The (11-20) surface of WC-type TaC [P-6m2] (9.1 Å film) was studied in GGA-PBE, where its electronic density of states near the Fermi level (within about 0.2 eV) equals 0.543 states/eV per atom. Within SCAN, the neutral C vacancy (next to 2 Nb and 4 Ti) in TiNbCN [I-4m2, no. 119] (32-atom supercell, referenced to the pure elements) (remark: doubtful: it includes the strain energy of another functional's geometry) is found to have a defect formation energy of 1.38 eV. The (001) surface plane of CrB-type ScSi (t_film = 10.9 Å) was studied in GGA-PBEsol, where its ⟨d_NN⟩ equals 2.563 angstrom, its distance between the top and bottom atomic planes of the slab equals 9.347 angstrom and its shortest interatomic distance equals 2.360 angstrom. The (10-10) surface of Al5GaN6 [P31m] (9.4 Å film) was studied in r²SCAN, where its EA equals 2.64 eV. A neutral Ni vacancy (next to 2 Bi, 3 In, 5 Ni and 1 Sb) in Ni6In2BiSb [P2] (30-atom cell, from the pure elements) was studied in r²SCAN (remark: doubtful: it includes the strain energy of another functional's geometry), where its defect formation energy equals 0.41 eV. Within r²SCAN, Ba5Al5Pb [P-6m2] (remark: doubtful: the k-mesh, or the interpolation on it, may be too coarse) is found to have an a of 6.105 angstrom and a cell length c of 11.18 angstrom. When it is measured, a = 6.069, c = 11.12 Å (diffraction). A neutral P-on-Ga antisite in ordered In₀.₅Ga₀.₂₅Al₀.₂₅P [R3m, no. 160] (calculated in a cell of 32 atoms) was studied in r²SCAN (remark: doubtful), where its net spin magnetic moment per cell equals 0.187 μB and its highest spin moment of any atom equals 0.025 μB. CdCoTe2 [R3m] was studied in MACE-MPA-0 (machine-learned potential) (remark: not the ground state), where its C44 equals 9.36 GPa, its ν_H equals 0.341, its isotropic aggregate V_P equals 2.924 km s⁻¹, its transverse wave speed c_T in a polycrystalline solid equals 1.438 km s⁻¹ and its θ_D from elastic constants equals 154.4 K. The (001) surface plane of rock-salt YN [Fm-3m, no. 225] (t_film = 9.7 Å) was studied in BLYP (remark: doubtful: it includes the strain energy of another functional's geometry), where its specific surface energy equals 0.85 J m⁻². Within SevenNet-l3i5 (machine-learned potential), O substituting for N in BN [F-43m] (1 in 27) is found to have an energy of substitution of -1.18 eV. A neutral Zn vacancy (site 2 of 2) in Zn3SiGe2N6 [C2/m] (36-atom cell) was studied in HSE (remark: doubtful: a missing or small moment may come from starting with too little spin, or none), where its net spin magnetic moment per cell equals 0.000 μB and its highest spin moment of any atom equals 0.000 μB. Se-site Te in Sb₂SSeI₂ [Pmc2₁, no. 26] (substitution level 1/4) was studied in HSE06@PBE, where its calculated largest energy gap near the Fermi level equals 1.733 eV and its calculated gap between the highest occupied and lowest unoccupied levels equals 1.733 eV.